DFT results

LaRhSi (P213), (001) surface, 6.3 Å film
functional: r²SCAN+D3(BJ)+SOC
density of states within about 0.2 eV of the Fermi level: 0.598 states/eV per atom

ilmenite-type magnesium metagermanate, point defect Te_Mg, substituted fraction x = 1/8
functional: DD-r²SCANH
calculated widest gap near the Fermi level: 3.808 eV
calculated gap between filled and empty levels: 3.808 eV
measured: undoped MgGeO3 (Pbca): optical gap = 5.68 eV (polycrystal, 295 K, diffuse reflectance)